Compound & Space group & Case & Functional & Remark & Cell volume per atom [Å³/atom] & experiment \\
\hline
AsAuSr$_2$ & Fm$\bar{3}$m & - & vdW-DF3-opt1 & - & 26.6 & - \\
monoclinic LuSbI6 & #5 & (001) in-plane biaxial strain of +1% & r²SCAN+D3(BJ) & - & 42.6 & - \\
Mo$_2$NbW$_5$ & I4/mmm & - & HSE06 & - & 15.9 & - \\
rock-salt CdS & Fm-3m & +1% uniaxial strain along [111] & MS-B86bl & - & 20.8 & unstrained CdS (F-43m): volume = 24.81 Å³/atom (diffraction) \\
BGaNP & P3m1 & - & PBEsol & - & 11.7 & - \\
Rh$_2$SnV & I4/mmm & - & PBEsol & - & 14.8 & volume = 15.04 Å³/atom (diffraction) \\
Mn$_6$N & P$\bar{3}$1m & biaxially strained by +0.8% in the (0001) plane & PBEsol & - & 9.8 & - \\
MgHgS2 & Pmn21 & - & r²SCAN+SOC & - & 24.1 & - \\
AlCu$_4$Ta & F$\bar{4}$3m & - & r2SCAN & - & 13.1 & - \\
CaAg2AlS4 & I-42m & - & r2SCAN & - & 20.8 & - \\
S$_3$SeSn$_2$ & P$\bar{1}$ & - & r²SCAN+D3(BJ)-ATM & - & 24.4 & - \\
CFO$_3$Tl$_3$ & P6$_3$/m & - & r2SCAN & - & 18.4 & CFO3Tl3 (P21/m): volume = 18.27 Å³/atom (diffraction) \\
Al$_2$CuNiRu & I4mm & - & PBEsol & - & 12.3 & - \\
CoInMn$_2$ & F$\bar{4}$3m & - & optB88-vdW & not the ground state & 14.6 & - \\
Co$_2$MoTi$_3$ & Fmm2 & - & PET-OMat-S (machine-learned potential) & - & 14.3 & - \\
BiO$_5$PbV & P$\bar{1}$ & pressurized to 10 GPa & PBEsol & - & 13.2 & - \\
In$_3$Zr$_4$ & P6/mmm & - & optB88-vdW & - & 22.2 & - \\
AsBeK$_2$PRb$_2$ & R3m & -2% axial strain in the [11$\bar{2}$0] direction & PBEsol & - & 34.0 & - \\
Ag$_5$Hf & P4/mmm & - & HSE06 & - & 18.4 & - \\
BeHgS$_2$ & P$\bar{4}$m2 & -1.5% axial strain in the [001] direction & PBEsol & - & 19.0 & - \\
Hf3TiO8 & P-43m & - & PBEsol & - & 10.5 & - \\
Ge$_4$HfNb$_2$Ta$_2$Zr$_3$ & C2 & - & r2SCAN & - & 18.5 & - \\
BaSe & R3m & - & r2SCAN & - & 36.6 & BaSe (Fm-3m): volume = 35.94 Å³/atom (diffraction) \\
Al$_5$PtTaTi & Pmm2 & - & HISS & - & 15.4 & - \\
SnPbSeTe & Pmm2 & - & PBEsol & - & 30.6 & - \\
GaOSc$_3$ & P6$_3$/mmc & - & r²SCAN+D3(BJ) & - & 16.3 & - \\
BaKSb & P4/nmm & - & rVV10 & - & 48.6 & - \\
In$_2$N$_4$ScY & P4/mmm & biaxially strained by +1.2% in the (001) plane & HSE06 & - & 13.0 & - \\
TiW$_2$ & I4/mmm & - & PBEsol & - & 15.6 & - \\
ScZn3 & Fm-3m & - & r²SCAN+SOC & - & 15.6 & - \\
FeB-type LaSi & - & - & OFR2 & doubtful: the cell isn't fully relaxed & 25.3 & volume = 25.16 Å³/atom (diffraction) \\
CGe$_3$Sn$_4$ & P3m1 & - & GFN1-xTB (tight binding) & - & 24.0 & - \\